compound; space group; system; theory; result; experiment
Cd2SiO4; I-42m; -; HSE06; net magnetic moment μ 0.00 μB/atom; -
LiPt2In; P4/mmm; -; PBEsol; net magnetic moment μ 0.00 μB/atom; -
AlPN2; Cc; -; r²SCAN; net magnetic moment μ 0.00 μB/atom; -
Tl2PbSe2; P-3m1; -; r2SCAN+rVV10; calculated band gap 0.00 eV; -
Ag2Se; Cmcm; -; r2SCAN+rVV10; ΔE_f -0.09 eV/atom; Ag2Se (P212121): formation enthalpy = -38 kJ/mol, or -0.131 eV/atom (298 K)
TlPbO3; R3c; -; r²SCAN; cell volume per atom 15.2 Å³/atom; -
InVO4; Cmcm; -; r²SCAN; "crystal density 4.69 g cm⁻³; energy relative to the most stable decomposition products -44 meV atom⁻¹; cohesive energy per atom 5.35 eV/atom"; InVO4 (phase not stated): density = 4.61 g/cm³ (crystalline phase)
Ba2PdGe3; P6/mmm; -; r2SCAN, from the optical spectrum; Drude plasma frequency 2.53 eV; -
BaEr2Si3O10; P21/m; -; r²SCAN; "clamped-ion dielectric permittivity ε(∞) 3.05; frequency of the lowest Γ-point optical mode 59 cm^-1; frequency of the highest optical mode at the Γ point (LO–TO splitting included) 1089 cm^-1; mean infrared-active phonon frequency 128 cm^-1"; -
KNaAl2Te4; I422; temperature: 300; PET-OMAD, anharmonic (SCPH), on a structure that the potential relaxed and DFT didn't; "MLIP-based SCPH lowest static phonon frequency of the superlattice at 300 K 26 cm^-1; static frequency of the softest cell-doubling mode at 300 K (SCPH, machine-learned potential) 30 cm^-1; static SCPH frequency of the lowest zone-center optical mode (when polar) at 300 K using an MLIP 50 cm^-1; SCPH anharmonicity parameter σ at T = 300 K with quantum nuclear motion, using a machine-learning interatomic potential 0.26; MLIP-based SCPH lattice vibrational free energy at 300 K -49.0 meV atom⁻¹; onset temperature of phonon stability (SCPH, ML potential) 0.0 K"; -
BaAu; Pnma; -; r²SCAN; cell volume per atom 33.5 Å³/atom; volume = 32.83 Å³/atom (diffraction)
BaSn4Te5; I4/m; -; HSE06; calculated direct band gap 1.10 eV; -
InSCl; Pmmn; -; r2SCAN+rVV10; "electron density-of-states effective mass 0.41 mₑ; minimum directional electron effective mass 0.33 mₑ; electron effective mass in the heaviest direction 0.60 mₑ; energy separation to the next conduction band at the CBM 0.09 eV; hole density-of-states effective mass 2.28 mₑ; minimum eigenvalue of the hole effective-mass tensor 0.35 mₑ"; -
nantokite (CuCl); -; -; r2SCAN+rVV10; cell volume per atom 18.9 Å³/atom; volume = 19.90 Å³/atom (diffraction)
K2GeCl6; P-3m1; -; HSE06; calculated band gap 3.23 eV; -
CaLuON; P4/mmm; -; HSE06; calculated band gap 1.79 eV; -
Zr3NiO; Cmcm; -; phonons alone in r2SCAN, at 300 K; mean free path of conduction electrons at 300 K with the r2SCAN meta-GGA 2.7 nm; -
Zr11OsSb4; I422; -; a learned potential, Reuss's bound at 300 K, on a structure that the potential relaxed and DFT didn't; Reuss bulk modulus at 300 K from a machine-learning interatomic potential 113.8 GPa; -
Mg5B; P6/mmm; wavelength: 250, thickness: 10; PBE; "smallest principal plasma frequency ħω_p 5.03 eV; reflectance R at λ = 250 nm 78 %; plasmonic FOM (−Re ε/Im ε) at 250 nm 3.17; L* value 91; red–green coordinate a* 1; yellowness (b*) 1"; -
BaPb2P2; R3m; -; r²SCAN; calculated band gap 0.24 eV; -
Rh2Sb; Fm-3m; -; r²SCAN; cell volume per atom 17.9 Å³/atom; Rh2Sb (Pnma): volume = 15.89 Å³/atom (diffraction)
K4CdSbCl3; P63/mmc; -; a learned potential, on a structure that the potential relaxed and DFT didn't; "MLIP-relaxed volume (no DFT relaxation) 31.79 Å³/atom; MLFF formation energy E_form of the MLFF-optimised structure without DFT re-optimisation -1.636 eV/atom; ΔE_MLIP vs. competing phases (MLIP-relaxed, not DFT-relaxed) 29 meV atom⁻¹"; -
BaIn2Pb2; I4/mmm; wavelength: 300, thickness: 10; PBEsol, from the optical spectrum; Drude plasma frequency 4.30 eV; -
Zn2CoMoO6; R3; -; r2SCAN+U; "maximum atomic magnetic moment μ_max 2.57 μB; magnetization 0.00 T; magnetic energy difference ΔE = E_other − E_FM (lowest-energy other order) -5 meV per magnetic atom"; -
K2W3O9(TeO3); P21/c; -; r2SCAN, harmonic; mean force constant of Te (r2SCAN) 474 N/m; -
Mg2SnO4; R3m; -; r²SCAN; net magnetic moment μ 0.00 μB/atom; -
HfMoSi; P4/nmm; -; r²SCAN; ΔE_f -0.61 eV/atom; -
CdHSI; Pmn21; -; r²SCAN; "largest Brillouin scattering figure of merit n⁷p²/ρv 2983.6 10⁻⁹ m² s/kg; mean refractive index change per unit pressure 85.30 10⁻³ per GPa; maximum stress-optic constant C 74.2 per TPa; maximum acousto-optic figure of merit M_2 for longitudinal waves 307.38 10⁻¹⁵ s³/kg"; -
rock-salt InAs; Fm-3m; -; PBEsol with the coupling to phonons; Sommerfeld coefficient 5.12 mJ/(mol K²); -
AlHfF7; Cmme; -; r²SCAN; "crystal density 5.54 g cm⁻³; energy relative to the most stable decomposition products 38 meV atom⁻¹; cohesive energy per atom 5.74 eV/atom"; -
Hg2GeS4; Pmn21; -; r²SCAN; ΔE_f -0.30 eV/atom; -
SrCuBi; P63/mmc; -; r²SCAN; ΔE_f -0.64 eV/atom; -